Computed values

## hexagonal MgB2
r2SCAN meta-GGA results
volume: 9.6 Å^3/atom
experiment: volume = 9.68 Å³/atom (diffraction)

## I14 K3 Ti3 in P-1, triclinic
r2SCAN+rVV10 results
remark: the magnetic order is undecided
net magnetic moment μ: 0.05 μ_B/atom